First-principles data

r2SCAN run on CaPdN in P4/mmm finished: ρph(300 K) in the ab plane = 54.18 uOhm cm, ρph(300 K) along c = 2.429 uOhm cm, λe-ph = 0.159, conduction-electron mean free path at room temperature = 16.90 nm
HSE06 run on ceria (CeO₂), -1% biaxial strain parallel to (001) finished: computed Eg^dir = 3.704 eV; vs observed: unstrained CeO2 (cubic fluorite, Fm-3m): smallest direct gap 3.27 eV (powder, UV-vis absorption)
r2SCAN run on β-CuCNS in P6₃mc, -0.5% biaxial strain parallel to (101̄0) finished: ΔE vs. the undeformed cell = 0.355 meV atom⁻¹, avg. in-plane stress (+ = tension) = -0.673 GPa
PBEsol run on Rb₃InI₄ in Cmmm (remark: without LO-TO splitting) finished: maximum zone-center phonon frequency (no LO-TO splitting) = 87 1/cm
LDA run on Mg₂CdZn₃O₆ in P3m1 (remark: doubtful: it includes the strain energy of another functional's geometry) finished: E_form = -2.04 eV/atom
MACE-MPA-0+D3(BJ) (machine-learned potential) run on Ca₃Sb₂S₄Te₂ in R3̄m, -1.5% biaxial strain parallel to (0001) finished: ΔE vs. the undeformed cell = 3.303 meV atom⁻¹, avg. in-plane stress (+ = tension) = -1.388 GPa
r2SCAN run on double perovskite Ba₂LuTaO₆ finished: V/N = 14.7 A^3/atom
PBEsol run on Cu₃BiSe₄ in P4̄3m finished: B0 = 67 GPa
r2SCAN run on ZnGa₂Se₂ in R3̄m finished: computed bandgap energy = 1.17 eV
PBEsol run on V₅Pb in Cmmm finished: Debye temperature ΘD from the average sound velocity = 391.1 K
PET-OMat-S (machine-learned potential) run on Mg2AsN3 in Cmc21 finished: B0 = 126 GPa
optB88-vdW run on Nb₅In in P4/mmm finished: V/N = 18.8 A^3/atom
PBEsol run on TiV₅Al₂C₄ in P3m1 finished: C33 = 361.8 GPa, C44 = 165.7 GPa, Hill-averaged Poisson ratio = 0.193, polycrystalline P-wave velocity = 8.993 km/s, polycrystalline transverse sound velocity = 5.549 km/s, Debye temperature ΘD from the average sound velocity = 819.9 K
r²SCAN+D3(BJ) run on S in Cmme, pressure: 2 GPa finished: minimum optical phonon frequency ω_min at the Γ point (imaginary modes negative) = 87.42 1/cm
PBEsol run on BeHg3S4 in P-43m (remark: doubtful) finished: average high-frequency dielectric constant = 9.902, average κL at room temperature = 1.354 W/m-K, mean κ_lat of the monoisotopic crystal at room temperature = 1.357 W/m-K, n_avg (long-wavelength limit, mean over directions) = 3.147
HSE06 run on FePd₂Cu in P4/mmm, -1.5% axial strain in the [001] direction finished: computed bandgap energy = 0.00 eV
CHGNet 0.3.0 (machine-learned potential) run on Ca₂FeAgO₆ in R3̄, same cell size and shape as Sr₂FeAgO₆ (remark: without LO-TO splitting) finished: maximum zone-center phonon frequency (no LO-TO splitting) = 592 1/cm
PBEsol run on BaLa2SnO6 in R3, +1.5% uniaxial strain along [0001] finished: ΔE vs. the undeformed cell = 0.772 meV atom⁻¹, uniaxial stress (+ tensile, − compressive) = 0.997 GPa
PET-OMAD-S (machine-learned potential) run on LuZnAl in Imma finished: B0 = 82 GPa
r²SCAN+rVV10 run on Sr4GeSI2 in P2/m (remark: doubtful: the gap is so narrow that the bands may be inverted) finished: directionally averaged hole effective mass (harmonic mean) = 0.385 m_e
r2SCAN run on GaAl₃N₃As in Pm, +0.8% axial strain in the [100] direction finished: V/N = 13.2 A^3/atom
r2SCAN run on Li₃YSc₂S₃Te₃ in P31m, (101̄0) biaxial strain, ε∥ = +1.6%, ε⊥ = 0 finished: computed Eg^dir = 1.794 eV
r²SCAN+D3(BJ) run on NbS₂F₂ in P1̄, pressure: 1 GPa finished: computed Eg^dir = 1.855 eV
HSE06 run on AgHg₂AlTe₄ in I4̄2m, pressure: 1.5 GPa finished: V/N = 32.0 A^3/atom